Calculated properties

r2SCAN predicts that the point defect v_{Ca}× in SrCa2LaNi intermetallic [P4/mmm] (calculated in a cell of 30 atoms) has an electronic DOS in a window of about ±0.4 eV centered on the Fermi energy of 0.888 states/eV per atom.
r2SCAN gives a (010) slab of PdNiSn4 intermetallic [P2_1/c] (d_slab = 10.4 Å) (remark: doubtful: the cells may differ in a second way, such as a distortion that only some of them made, so their differences needn't come from the stated change) a surface energy σ of 0.70 J/m^2.
HSE06 gives the point defect Pb_{Sr} (6-fold site) in strontium molybdenum oxide (Sr2MoO5) [C2/m] (1 of 8 replaced) a substitution energy E_sub of 3.49 eV.
PBEsol gives a neutral Al-on-P antisite (next to 1 Al and 3 In) in InAlPAs [R3m] (32-atom cell, from the pure elements) (remark: doubtful) a formation enthalpy of 2.82 eV.
PBEsol gives a (10-10)-oriented iron diboride surface [P6_3/mmc] (d_slab = 7.2 Å) a surface energy σ of 2.67 J/m^2.
PBEsol+DMFT gives zirconium iron platinum arsenide (Zr2FePtAs2) [I-42d] a largest lasting magnetic moment of any d shell in the paramagnetic regime of 0.016 μB and a largest instantaneous d-electron local moment of 1.659 μB.
vdW-DF2 gives La4CuPdSn8 [Cm] an electronic DOS in a window of about ±0.4 eV centered on the Fermi energy of 0.406 states/eV per atom.
HSE06 predicts that a (11-20) slab of potassium silver fluoride (KAgF6) [R-3m] (d_slab = 7.7 Å) has a mean nearest-neighbor separation of 1.995 Å, a z_max − z_min of the slab's atomic positions of 6.635 Å and a minimum interatomic distance of 1.871 Å.
HSE06 predicts that Zr2ZnAl intermetallic [I4/mmm] has an electronic DOS in a window of about ±0.4 eV centered on the Fermi energy of 0.603 states/eV per atom.
PBEsol gives CaAu2Ge2 [Fmmm] a volume per atom of 20.2 A^3/atom. As measured, CaAu2Ge2 (I4/mmm) has a volume of 20.08 Å³/atom (diffraction).
HSEsol predicts that the (11-20) surface of Ca3N2 [P-3m1] (5.8 Å film) has an ionization potential of 3.45 eV.
r2SCAN predicts that technetium palladium platinum oxide (Tc2PdPtO8) [P-1] has a theoretical band gap of 0.00 eV.